1. EuPb3 (space group Pm-3m): r2SCAN meta-GGA volume 30 Å³ per atom; vs expt.: volume 29.74 Å³/atom (diffraction)
2. BiPd (space group P2_13): DFT (PBE) volume 22 Å³ per atom; vs expt.: BiPd (P63/mmc): volume 22.04 Å³/atom (diffraction)